Crystal  Space group  Method  Mean atomic volume [Å³ per atom]  experimental value
Cl6K2Pd  Fm-3m  PBE  27.1  volume 24.86 Å³/atom (diffraction)
AsGa2N  R3m  PBE+D3  17.2  -
Al4GeO8  C2/m  MACE-MPA-0 (machine-learned potential)  10.2  -
Al3Ga2InP6  Cm  PET-OMat-S (machine-learned potential)  21.7  -
CdMgSSe3Zn2  Cm  LDA  23.4  -
Al4As3Sb  P-43m  MACE-MPA-0 (machine-learned potential)  24.7  -
CeFeSi  P4/nmm  PET-OMat-S (machine-learned potential)  18.1  -
bcc Nb  -  PBE  18.1  volume 18.56 Å³/atom (diffraction)